When In2 S4 Sc1 [Imma] is calculated with r2SCAN meta-GGA, the centroid of the Sc-projected phonon DOS is 191 cm-1, the centroid of the In-projected phonon DOS is 107 cm-1 and the centroid of the S-projected phonon DOS is 211 cm-1.
When Ag2FeAlO4 [P-3m1] is calculated with r2SCAN+U, the averaged Ag self-IFC is 145 N/m, the averaged Fe self-IFC is 259 N/m, the averaged Al self-IFC is 264 N/m and the averaged O self-IFC is 220 N/m.
When Ca4 Ge1 N8 Sn3 [R-3m] (at 300 K) is calculated with r2SCAN meta-GGA, the lattice thermal conductivity κL in the a direction is 3.9 W/(m·K), the κ_lat (b axis) is 3.9 W/(m·K) and the lattice thermal conductivity along [001] is 3.4 W/(m·K).
We ran r2SCAN+rVV10 on Al2 Mg2 S2 Se3 [P-3m1] and found that its enthalpy of formation is -1.32 eV per atom.
We ran r2SCAN+rVV10 on claudetite (As2O3) [P2_1/c] (at 300 K) and found that its κph is 2.0 W/(m·K), its lattice thermal conductivity without isotope scattering is 2.0 W/(m·K), its phonon thermal conductivity for a grain size of 100 nm is 1.7 W/(m·K), its lattice thermal diffusivity is 0.95 mm²/s, its volumetric heat capacity at constant volume is 2.06 MJ/(m³ K) and its anharmonic phonon linewidth as a percentage of phonon frequency (weighted by heat capacity) is 3.1.
We ran r2SCAN meta-GGA on K3(B12H12)I [R-3m] (remark: has imaginary modes; without LO-TO splitting) and found that its highest Γ-point phonon frequency is 2606 cm-1.
We ran PBEsol+U on BaCu3O4 [Cmmm] (remark: without LO-TO splitting) and found that its highest Γ-point phonon frequency is 581 cm-1.
We ran r2SCAN+rVV10 and r2SCAN on Ga2 Sr1 Te4 [I422] and found that its mean LO phonon frequency ωLO is 20 meV.
We ran r2SCAN+rVV10 on Br2 Nb1 Se2 [C2/m] (at 600 K) and found that its median mean free path Λ of thermal energy carriers is 23 nm, its median vg (heat carriers) is 2.2 km/s and its median heat-carrier lifetime is 8.7 ps.
When Au2 Ba1 S2 [I4_1/amd] is calculated with r2SCAN + SOC, the intrinsic carrier density at 900 K is 2.7e+15 cm^-3.
We ran r2SCAN meta-GGA on Ba3 Cu2 F2 O4 [I4/mmm] (at 300 K) and found that its κ-weighted median phonon group velocity for transport along the most conductive direction is 1.9 km/s and its median lifetime of heat-carrying phonons along the direction of highest thermal conductivity is 3.7 ps.
When negative charge carriers (e⁻) in Ca1 La2 O4 [Pnma] is calculated with r2SCAN + SOC, the S (900 K, doping 1e+18 cm⁻³) is -670 μV/K, the S (900 K, doping 1e+19 cm⁻³) is -472 μV/K, the S (900 K, doping 1e+20 cm⁻³) is -276 μV/K and the S (900 K, doping 1e+21 cm⁻³) is -95 μV/K.
When electrons in Ba2InO3Cl [P4/nmm] is calculated with r2SCAN + SOC, the S (600 K, doping 1e+18 cm⁻³) is -474 μV/K, the S (600 K, doping 1e+19 cm⁻³) is -281 μV/K and the S (600 K, doping 1e+20 cm⁻³) is -120 μV/K.
We ran r2SCAN meta-GGA on S3 Sc2 [C2/m] (at 600 K) and found that its size of cubic forces relative to harmonic forces in per cent for classical thermal motion is 24, its four-phonon percentage of the total scattering rate of heat-carrying phonons is 8 and its percentage contribution of tunneling to thermal conductivity is 13.
We ran r2SCAN meta-GGA on the O 1s core level of cubic CaTiO3 [Pm-3m] (reference: IrO2, in space group 136) and found that its binding energy with respect to the top of the valence band is 527.90 eV, its shift in binding energy is -2.10 eV, its initial-state BE shift is -3.28 eV and its screening contribution to the core-level shift is 1.18 eV.
We ran r2SCAN meta-GGA on Ca1 Hf1 La2 O6 [P2_1/c] and found that its u_rms(Hf) along a at 298 K is 0.061 angstrom, its square root of the b-axis mean-square displacement of Hf at 298 K is 0.061 angstrom, its u_rms of Hf along c at 298 K is 0.063 angstrom, its u_rms(O) along a at 298 K is 0.092 angstrom, its square root of the b-axis mean-square displacement of O at 298 K is 0.091 angstrom and its u_rms of O along c at 298 K is 0.099 angstrom.
We ran r2SCAN meta-GGA on Sc1 Te1 [P6_3/mmc] (at 300 K) (remark: metallic, and in good metals electrons carry most of the heat; the lattice part leaves out scattering by electrons, so may be too high) and found that its κe (Wiedemann–Franz, 300 K) is 9.0 W/(m·K), its lattice thermal conductivity κL in the a direction is 4.2 W/(m·K), its κ_lat (b axis) is 4.2 W/(m·K) and its lattice thermal conductivity along [001] is 6.3 W/(m·K).
We ran r2SCAN+rVV10 on Fr3In2Br9 [R-3c] and found that its closest In–Br contact distance is 2.60 angstrom and its closest Fr–Br contact distance is 3.82 angstrom.
When doubly ordered perovskite NaYNiWO6 is calculated with r2SCAN+U and HSE06 (remark: signs depend on the cell's orientation), the e34 component of the piezoelectric stress tensor is 0.50 C m⁻² and the e36 component of the piezoelectric stress tensor is 0.00 C m⁻².
When valence-band holes in Ba3 Cd1 O9 Ta2 [P-3m1] is calculated with r2SCAN + SOC, the S (900 K, doping 1e+18 cm⁻³) is 861 μV/K, the S (900 K, doping 1e+19 cm⁻³) is 663 μV/K, the S (900 K, doping 1e+20 cm⁻³) is 465 μV/K and the S (900 K, doping 1e+21 cm⁻³) is 268 μV/K.
When Ti [P6/mmm] is calculated with r2SCAN meta-GGA, the pressure coefficient of the highest-frequency mode is 2.7 cm-1/GPa, the Grüneisen parameter γi of the highest-wavenumber mode is 1.18, the lowest Grüneisen parameter among modes from 50 cm-1 upward is 1.04 and the elastic bulk modulus is 103 GPa. Experimentally, Ti (P6/mmm) has a bulk modulus of 111 GPa (polycrystal, resonant ultrasound).
When Cu1 Ga1 Hg2 S4 [I-4] is calculated with r2SCAN meta-GGA, the √⟨u²⟩ per Cartesian component for Cu at 298 K is 0.131 angstrom, the √⟨u²⟩ per Cartesian component for Hg at 298 K is 0.155 angstrom, the √⟨u²⟩ per Cartesian component for Ga at 298 K is 0.099 angstrom and the √⟨u²⟩ per Cartesian component for S at 298 K is 0.106 angstrom.
We ran r2SCAN meta-GGA on Al2 S5 Se1 Zn3 [R3] (at 300 K) and found that its size of cubic forces relative to harmonic forces in per cent for classical thermal motion is 19, its four-phonon percentage of the total scattering rate of heat-carrying phonons is 9 and its percentage contribution of tunneling to thermal conductivity is 1.
When electrons in CaZnSi3O8 [P-1] is calculated with HSE06 + SOC, the S (900 K, doping 1e+18 cm⁻³) is -544 μV/K, the S (900 K, doping 1e+19 cm⁻³) is -347 μV/K and the S (900 K, doping 1e+20 cm⁻³) is -164 μV/K.
When MgCdS2 [Pna21] is calculated with r2SCAN meta-GGA, the ε(0) is 7.5.
When ordered Cd0.8Zn0.2Te [R3m] is calculated with r2SCAN+rVV10, the heat capacity per unit mass at constant volume and 298 K is 0.211 kJ/(kg K).
When Co3 Ge2 Sn1 [P6/mmm] is calculated with PBEsol + SOC, the Drude plasma energy is 5.0 eV, the ⟨v_F²⟩^(1/2) is 0.62 ×10⁶ m/s, the Allen–Dynes logarithmically averaged phonon energy is 17 meV, the Allen–Dynes root-mean-square phonon frequency ω2 is 20 meV, the electron-phonon coupling constant λ times mean square phonon energy is 100 meV² and the phonon energy at which the cumulative electron-phonon coupling λ(ω) reaches half its total is 17 meV.
When Al1 Cr3 Mn2 Se8 [R-3m] is calculated with r2SCAN and HSE06, the highest polar longitudinal optical phonon frequency is 336 cm-1.
We ran r2SCAN meta-GGA on ordered In0.25Al0.75P [P-43m] (remark: signs depend on the cell's orientation) and found that its piezoelectric charge constant (d14) is 0.2 pC/N.
When Sc3Si5 [P-62m] is calculated with r2SCAN meta-GGA, the Tc with μ* = 0.10 is 3.4 K and the Tc with μ* = 0.16 is 1.1 K.
We ran r2SCAN meta-GGA on Ge1 Sc1 [Cmcm] and found that its percent change in lattice parameter a per 1% change in volume is 0.32, its Δb/b (%) per 1% ΔV/V is 0.34 and its percentage lattice strain Δc/c at 1% volume dilatation is 0.34.
When β-Al2TiO5 is calculated with r2SCAN meta-GGA, the one-dimensional √⟨u²⟩ for O at 0 K is 5.2 pm, the one-dimensional √⟨u²⟩ for O at room temperature is 6.9 pm, the one-dimensional √⟨u²⟩ for Al at 0 K is 4.3 pm, the one-dimensional √⟨u²⟩ for Al at room temperature is 6.0 pm, the one-dimensional √⟨u²⟩ for Ti at 0 K is 3.6 pm and the one-dimensional √⟨u²⟩ for Ti at room temperature is 5.5 pm.